Calculated properties

According to LDA, Zn₂BeMgS₄ [R3m] has an E_form of -1.07 eV atom⁻¹.
According to MACE-MPA-0 (machine-learned potential), CuLaBaO₄ [I4mm] (remark: without LO-TO splitting) has a maximum zone-center phonon frequency (no LO-TO splitting) of 519 1/cm.
At the PET-OMAD-S (machine-learned potential) level, LaCuPb [P63mc] (remark: without LO-TO splitting) shows a maximum zone-center phonon frequency (no LO-TO splitting) of 141 1/cm.
According to HSE06, RuMoW [P4/nmm] has a lowest ω_opt(Γ) (< 0 if imaginary) of 86.24 1/cm.
According to mBEEF, Sb₂SO₆ [C2/c] has a calculated min. direct gap of 3.738 eV.
According to r2SCAN+rVV10, V4NiPd [Cmmm] has a mean density of states in a window of roughly ±0.2 eV centred on EF of 0.981 states/eV per atom.
According to PBEsol, In7PAs6 [R3m] has a calculated band gap of 0.00 eV.
According to r2SCAN, Lu3S2 [R-3m] has a mean density of states in a window of roughly ±0.2 eV centred on EF of 0.672 states/eV per atom.
According to PBEsol, Ni₃Ba [R-3m] ([0001] axis strained uniaxially by +2%) (remark: without LO-TO splitting) has a maximum zone-center phonon frequency (no LO-TO splitting) of 275 1/cm.
According to HSE06, Al₄InP₃As₂ [I-4m2] (fixed InGa₄P₃As₂ cell) (remark: without LO-TO splitting) has a maximum zone-center phonon frequency (no LO-TO splitting) of 456 1/cm.
At the PBEsol level, MgLi₂Sr₂O₂Se₂ [I4/mmm] shows a Debye temperature (elastic) of 419.6 K.
At the PBEsol level, HgZnCdSe3 [Cc] shows an atomic volume of 26.2 A^3/atom.
At the LDA level, Ge₃Sn₃Se₂Te₄ [C2/m] shows an atomic volume of 26.4 A^3/atom.
According to r2SCAN, ScSb₂Se₂S₂Br [C2/m] has an E_form of -0.96 eV atom⁻¹.
According to PBEsol, Zn₃BeSeTe₃ [Amm2] (remark: doubtful) has a static relative permittivity of 10.6.
According to PBEsol, YAlN2 [P3m1] has a C13 of 113.5 GPa, a C33 of 205.5 GPa, a C44 of 35.02 GPa, a νH of 0.360, a vL (polycrystal) of 6.788 km s⁻¹ and an isotropic aggregate VS of 3.179 km s⁻¹.
At the PBEsol level, Zn₄AuZr [P6/mmm] shows an atomic volume of 15.6 A^3/atom.
At the WC level, HfSi₂GeO₈ [Cmmm] shows a directional harmonic mean hole mass ⟨1/mh*⟩⁻¹ of 1.566 m₀.
According to LDA, Zn₃AgCu₂Pd₆ [P-1] (remark: doubtful: it includes the strain energy of another functional's geometry) has an E_form of -0.24 eV atom⁻¹.
At the HSE06 level, NaSe [Cmce] shows a calculated min. direct gap of 2.039 eV.
At the PET-MAD-S 1.6+D3(BJ) (machine-learned potential) level, PtHf₂S₄Se₂ [C2/m] shows an E_form of -1.33 eV atom⁻¹.
According to HSE06, KTe [Pbam] ((001)-plane biaxial strain: -2.4%, cell clamped out of plane) has a calculated min. direct gap of 1.692 eV.
According to r2SCAN, fergusonite NbYO₄ [C2/c] has an E_form of -3.47 eV atom⁻¹.
Experiment gives VS (P63/mmc) a volume of 14.21 Å³/atom (diffraction). According to TM, VS [P-6m2] has an atomic volume of 13.0 A^3/atom.